Computed values

At the r2SCAN+D3(BJ) level, YCu2P2Te2O4 [I4/mmm] shows an atomic volume of 15 A^3/atom. At the MACE-MPA-0 (machine-learned potential) level, cobalt selenide (Co2Se3) [P21/m] shows an atomic volume of 18 A^3/atom. At the BLYP level, SrCo4P3 [P4/mmm] shows an atomic volume of 15 A^3/atom. At the HISS level, BaSr2Hg4 intermetallic [Immm] shows an atomic volume of 34 A^3/atom. At the PBEsol level, filled skutterudite LaOs4As12 (at a pressure of 9 GPa) shows an atomic volume of 17 A^3/atom. At the rSCAN level, Cu2CdSiSe4 [I-42m] shows an atomic volume of 22 A^3/atom. At the PBEsol level, hafnium cobalt nickel silicide (Hf3Co2Ni2Si5) [Pmm2] shows an atomic volume of 15 A^3/atom. According to EAM (force field), WCu5 intermetallic [P-62m] has an atomic volume of 12 A^3/atom. At the SevenNet-0 (machine-learned potential) level, FeIr8 [I4/mmm] (+2% biaxial strain in the (001) plane) shows an atomic volume of 14 A^3/atom. According to PBEsol, FePdNi3 intermetallic [Cmcm] has an atomic volume of 11 A^3/atom. According to PBEsol, HfRu2Cu intermetallic [P4/mmm] (at a pressure of 4 GPa) has an atomic volume of 14 A^3/atom. Experiment gives Cu2O (Pn-3m) a volume of 12.97 Å³/atom (diffraction). According to SevenNet-l3i5 (machine-learned potential), copper oxide (Cu2O) [P42/mnm] has an atomic volume of 12 A^3/atom.